Computed values

Task: estimate the PBEsol result for ordered Hf0.125Ti0.875Si in Pm (uniaxial strain ε = -0.5% along [010]).
Answer: volume 14.8 Å³/atom

Task: estimate the PBEsol result for Ga8Pb3 in Immm.
Answer: volume 21.9 Å³/atom

Q: What does MACE-MPA-0 (machine-learned potential) give for FeKSSe in Cc ((001) biaxial strain, ε = +3.6%) (remark: not the ground state)?
A: The volume is 26.7 Å³/atom.

Q: What does PBEsol give for TaNbC2 in R-3m (at 1.5 GPa)?
A: The volume is 10.9 Å³/atom.

Q: What does Stillinger-Weber (force field) give for ordered CdTe0.25S0.75 in P-43m (uniaxial strain ε = +0.8% along [111])?
A: The volume is 27.1 Å³/atom.

Task: estimate the PBEsol result for Ag5PS4I2 in Amm2 (+2% biaxial strain in the (001) plane).
Answer: volume 23.1 Å³/atom

Q: What does PET-OMat-S (machine-learned potential) give for PdCo in R-3m?
A: The volume is 13.4 Å³/atom.

Task: estimate the MACE-MPA-0 (machine-learned potential) result for AlCuNi in P3m1.
Answer: volume 12.4 Å³/atom

Task: estimate the rev-vdW-DF2 result for WMoO6 in P21/m (-2% uniaxial strain along [001]).
Answer: volume 12.5 Å³/atom

Task: estimate the PET-MAD-S 1.6 (machine-learned potential) result for ZrSi2CGe2 in P3m1.
Answer: volume 16.7 Å³/atom

Q: What does r2SCAN give for Ga2NP in P3m1 (uniaxial strain ε = -1.2% along [0001])?
A: The volume is 15.5 Å³/atom.

Task: estimate the PBEsol result for WSiGe in P3212 (uniaxial strain ε = +0.75% along [0001]).
Answer: volume 14.1 Å³/atom

Q: What does SCC-DFTB (tight binding) give for diamond cubic elemental silicon?
A: The volume is 20.3 Å³/atom.
In the lab, it shows a volume of 20.02 Å³/atom (diffraction).

Q: What does PBE+D3(BJ) give for ordered MoTe0.5S1.5 in Cm (uniaxial strain ε = +2% along [001])?
A: The volume is 19.2 Å³/atom.

Task: estimate the PBEsol result for In4Te5O in Cm.
Answer: volume 33.8 Å³/atom

Q: What does EAM (force field) give for Cu4Pt in Immm ((001) biaxial strain, ε = +2.4%) (remark: doubtful: it relaxed to a cell whose proportions differ from the given one's by over 8%)?
A: The volume is 12.2 Å³/atom.